Computed values

| Compound | Symmetry | System | expt. | Functional | Remark | Result |
|---|---|---|---|---|---|---|
| NiO2 (nickel(IV) oxide) | - | two-dimensional crystal | - | LDA | - | ionization potential (IP) 8.36 eV |
| Fe3Pd2Pt2Ni intermetallic | I4mm | superlattice period 1 + 1 | - | PBEsol | - | electronic density of states near the Fermi level (within about 0.4 eV) 0.874 states/eV per atom; spin polarization near E_F -48.46 %; maximum spin magnetic moment on a single atom 3.079 μB; magnetocrystalline anisotropy K per atom (K > 0 for an easy axis) 0.435 meV atom⁻¹; uniaxial magnetocrystalline anisotropy constant K_u (positive for easy axis) 5.291 MJ/m³; m_L (most magnetic element) 0.073 μB |
| gamma-molybdenum monocarbide | - | - | - | r2SCAN | - | electronic density of states near the Fermi level (within about 0.4 eV) 0.213 states/eV per atom |
| Ca2ZrSiO6 | P4/mmm | superlattice period 2 + 2 | - | r2SCAN | - | V/N 11.7 Å³/atom |
| CaAuBi intermetallic | P63mc | - | CaAuBi (F-43m): volume = 26.80 Å³/atom (diffraction) | SevenNet-0 (machine-learned potential) | - | V/N 27.2 Å³/atom |
| Ti2TaWMo2Co2 | Pmm2 | superlattice period 1 + 1 | - | r2SCAN | doubtful | formation energy from the elements -0.04 eV per atom |
| potassium iron ruthenium oxide (K2FeRuO6) | Fm-3m | superlattice period 1 + 1 | - | CHGNet 0.3.0 (machine-learned potential) | - | V/N 12.4 Å³/atom |
| cesium scandium oxide (CsScO2) | R-3m | - | - | r2SCAN | - | bulk modulus B 102 GPa |